DFT-r2SCAN predicts that AlSc₂BN₄ (Pm) has a V/N of 10.0 A^3/atom.
DFT-PBEsol predicts that AlSb (aluminum antimonide) (R-3m) has a lowest zone-center optical phonon frequency (negative if imaginary) of 60.54 cm^-1.
DFT-PBE predicts that Cu₂Co₂Si (Ccc2) has a lattice parameter a of 6.650 Å, a unit-cell parameter b of 6.983 Å and a c of 5.201 Å.
DFT-PBE predicts that ZnTlY₃P₄ (P-43m) (under biaxial strain of +1.6% in the (001) plane, other dimensions fixed) has a strain energy per atom of 4.249 meV per atom and a mean in-plane stress σ∥ (positive = tensile) of 1.361 GPa.
optB86b-vdW predicts that Ti4ZnSnN2 (P-6m2) has a calculated E_gap of 0.00 eV.
When ZrSe2 (P-3m1) is measured, the smallest direct gap is 1.61 eV. DFT-HSE06 gives ZrSe₂ (zirconium diselenide) (P2₁/c) a calculated lowest direct bandgap of 1.425 eV.
DFT-PBE gives a 2D sheet of SnTiSSe₃ (+2% uniaxial strain along the shortest lattice vector) a lowest zone-center optical phonon frequency (negative if imaginary) of 53.73 cm^-1.
As measured, TaBiBa2O6 (R-3) has a band gap of 3.2 eV (film, 40 nm, optical absorption). DFT-PBE gives rhombohedral double perovskite TaBiBa₂O₆ (under biaxial strain of +1.6% in the (0001) plane, other dimensions fixed) a calculated E_gap of 2.57 eV.
rigid-ion Morse (force field) gives ZrGe₂SiO₈ (Cmmm) (under biaxial strain of +1.6% in the (001) plane, other dimensions fixed) a strain energy per atom of 9.217 meV per atom and a mean in-plane stress σ∥ (positive = tensile) of 8.798 GPa.
Experimentally, unstrained ZnSe (F-43m) has an electronic permittivity of 5.9 and a refractive index of 2.41 (infrared). DFT-PBEsol gives zinc-blende ZnSe (F-43m) (+3.6% biaxial strain in the (001) plane) (remark: doubtful) a one-third of the trace of the high-frequency dielectric tensor of 7.688 and an isotropically averaged refractive index n(λ → ∞) of 2.773.
DFT-PBEsol predicts that Zn₃AgSbO₆ (R-3c) has a formation energy from the elements of -1.09 eV atom⁻¹.
DFT (LDA) gives SbB₃N₄ (P-6m2) (remark: doubtful: it includes the strain energy of another functional's geometry) a formation energy from the elements of 0.92 eV atom⁻¹.
DFT-r2SCAN gives Zr2Nb3C2N3 (I4mm) (+3% biaxial strain in the (100) plane) a DOS within ~0.2 eV of EF of 0.358 states/eV per atom, a strain energy per atom of 31.66 meV per atom and a mean in-plane stress σ∥ (positive = tensile) of 13.98 GPa.
DFT-r2SCAN gives Sn₂AuSb₂ (C222) a V/N of 26.4 A^3/atom.
MACE-MPA-0 (machine-learned potential) predicts that CsCNSe (Pnma) has a lowest zone-center optical phonon frequency (negative if imaginary) of 20.88 cm^-1.
DFT-r2SCAN gives CdSiNSb (P3m1) a V/N of 21.2 A^3/atom.
HSE03 gives ordered Sn₀.₅Si₀.₅O₂ (P2) ((001) in-plane biaxial strain of -1%) a calculated lowest direct bandgap of 4.253 eV.
PET-OMAD-S+D3(BJ) (machine-learned potential) predicts that Ti₂SrPbO₆ (P4mm) (uniaxial strain ε = +3% along [110]) has a strain energy per atom of 8.215 meV per atom and a longitudinal stress in uniaxial tension (+) or compression (−) of 7.426 GPa.
r2SCAN+rVV10 predicts that GaBNAs (P3m1) has a formation energy from the elements of -0.33 eV atom⁻¹.
DFT-PBE gives NbTiLaKO₆ (F-43m) a V/N of 12.7 A^3/atom.
DFT-PBE predicts that Pb2ZrTiO6 (Pmm2) (+1% biaxial strain in the (010) plane) has a strain energy per atom of 0.992 meV per atom and a mean in-plane stress σ∥ (positive = tensile) of 1.288 GPa.
TPSS gives ordered In₀.₅Al₀.₅Sb (P-4m2) ((001) in-plane biaxial strain of -0.75%) a V/N of 32.4 A^3/atom.
Experiment gives unstrained LuRbSe2 (R-3m) a volume of 29.06 Å³/atom (153 K, diffraction). DFT-PBEsol predicts that LuRbSe₂ (R-3m) (uniaxial strain ε = +1.5% along [0001]) has a V/N of 29.1 A^3/atom.
DFT-PBE predicts that ordered MoHf₀.₅Ti₀.₅O₄ (Immm) (remark: doubtful: it includes the strain energy of another functional's geometry) has a formation energy from the elements of -2.49 eV atom⁻¹.